First-principles data

At the DD-r2SCANH with spin-orbit coupling level, SiAs4S8 (space group F-43m) shows a lowest direct band-to-band transition energy minus band gap in DD-r2SCANH of 0.76 eV.

According to HSE, spinel Sn3N4 has a magnetic moment per atom of 0.00 μB per atom.

At the r²SCAN level, the (11-20) surface of Zr4Zn3 (space group P6/mmm) shows a surface energy γ of 1.76 J/m2.

At the r²SCAN level, Gd2Si2O7 (space group P21/c) shows a formation energy of -3.43 eV atom⁻¹.

According to r²SCAN, Ag8Nb(BC4N4)7(CN)4 (space group R3) has an atomic volume of 18.9 Å³ per atom.

At the r2SCAN+rVV10, without spin-orbit coupling, over all directions level, alpha-SnWO4 shows an electron effective mass of 1.87 m_e.

At the the study of a defect in DD-RSH-CAM (with r2SCAN's lattice and size correction) level, aluminum at the germanium position in α-Ge3N4 shows a donor ionisation energy E_C − E_D calculated with DD-RSH-CAM of 3.89 eV, a defect acceptor level above the VBM (DD-RSH-CAM) of 1.36 eV and a DD-RSH-CAM depth of the defect's deepest level from the nearer band edge of 1.36 eV.

According to r²SCAN, orthorhombic MgGeN2 (space group Pna21) has a bulk elastic modulus of 162 GPa.

According to HSE, SrCa5O6 (space group C2/m) has a calculated band gap of 5.19 eV.

At the r²SCAN level, Sc2O2(SeO3) (space group P21/c) shows a modulus of rigidity (G) of 53 GPa and a Young's modulus (Y) of 133 GPa.

According to r2SCAN+rVV10, Cs2TeO4 (space group Pnma) has an atomic volume of 22.9 Å³ per atom.

At the r²SCAN level, the (110) surface of ordered CdSnAs1.5P0.5 (space group C2) shows a surface energy γ of 0.69 J/m2.

According to the study of a defect (r2SCAN, against HSE06's band edges), iridium at the tin position in BeSnAsP (space group Cc) has a defect formation enthalpy at mid-gap E_F under the growth conditions most favourable to the defect of 2.94 eV.

At the r²SCAN level, HfNbSn (space group I4/mmm) shows a magnetic moment per atom of 0.00 μB per atom.

At the r2SCAN+rVV10 level, MgZrO3 (space group R-3) shows a calculated band gap of 5.05 eV.

According to r2SCAN+rVV10, AgHg2AlTe4 (space group I-42m) has a modulus of rigidity (G) of 15 GPa and a Young's modulus (Y) of 40 GPa.

According to r²SCAN, Bi2W2O9 (space group Pbcn) has a crystallographic density D_x of 8.73 g cm⁻³, an E_hull (compound itself excluded from the hull) of -4 meV per atom and an atomization energy per atom of 5.54 eV atom⁻¹.

According to r²SCAN, Co2Pd (space group I4/mmm) has a crystallographic density D_x of 10.07 g cm⁻³, an E_hull (compound itself excluded from the hull) of 64 meV per atom, an atomization energy per atom of 4.47 eV atom⁻¹ and a D(E_F) of 0.80 per eV per atom.

At the r2SCAN0 level, Ba9Ca17PdO27 (space group Cm) (non-spin-polarized) shows an atomic volume of 15.8 Å³ per atom.

At the r2SCAN+rVV10 level, CuAu-ordered AgInS2 shows a formation energy of -0.54 eV atom⁻¹.

At the r²SCAN level, Ca7ZnMo8O32 (space group P1) shows a modulus of rigidity (G) of 36 GPa and a Young's modulus (Y) of 93 GPa.

At the r2SCAN+rVV10 level, Ta5Se2 (space group I4/mmm) shows a modulus of rigidity (G) of 48 GPa and a Young's modulus (Y) of 122 GPa.

According to r2SCAN+rVV10, Li2Ba2Se3 (space group R-3m) has a crystallographic density D_x of 4.36 g cm⁻³, an E_hull (compound itself excluded from the hull) of 33 meV per atom and an atomization energy per atom of 4.20 eV atom⁻¹.

According to HSE, Na2HoMoO4(PO4) (space group Ibca) (remark: 4f levels left out) has a calculated direct gap E_g^dir of 5.75 eV and a calculated E_g (with SOC) of 5.74 eV.

According to r2SCAN+U+rVV10, KMnPO4·H2O (space group Pmn21) has a crystallographic density D_x of 3.05 g cm⁻³ and an E_hull (compound itself excluded from the hull) of -15 meV per atom.

At the r²SCAN level, LaAu2Si2 (space group I4/mmm) shows an atomic volume of 19.6 Å³ per atom. In experiments on it, the volume is 19.15 Å³/atom (diffraction).

At the r2SCAN+rVV10 level, TiGeSb (space group P4/nmm) shows a magnetic moment per atom of 0.00 μB per atom.

According to r2SCAN+rVV10, AcBiSe (space group I4/mmm) has a magnetic moment per atom of 0.00 μB per atom.

At the r2SCAN, against HSE06's band edges level, interstitial C in GaAl7O12 (space group R-3) shows a position of the defect's donor level below E_CBM of 3.56 eV, an acceptor level position above E_v of 4.62 eV and a distance of the deepest charge transition level from the closer band edge of 3.56 eV.

According to r²SCAN, BaY2O4 (space group Pnma) has a crystallographic density D_x of 5.77 g cm⁻³, an E_hull (compound itself excluded from the hull) of -29 meV per atom and an atomization energy per atom of 6.68 eV atom⁻¹.

According to r2SCAN+U, Li2NiO2 (space group Immm) has a degree of elongation of the equilibrium particle shape of 1.37, a flatness of the Wulff construction of 1.743, an area fraction of the dominant facet family in the Wulff shape of 66 %, a weighted surface energy γ̄ (Wulff shape) of 0.88 J/m2, an E_f of a 5 nm nanoparticle of -1.578 eV atom⁻¹ and a Wulff shape sphericity Ψ of 0.77.

At the r2SCAN+rVV10 level, Nd2RhSi3 (space group P6/mmm) shows a formation energy of -0.99 eV atom⁻¹.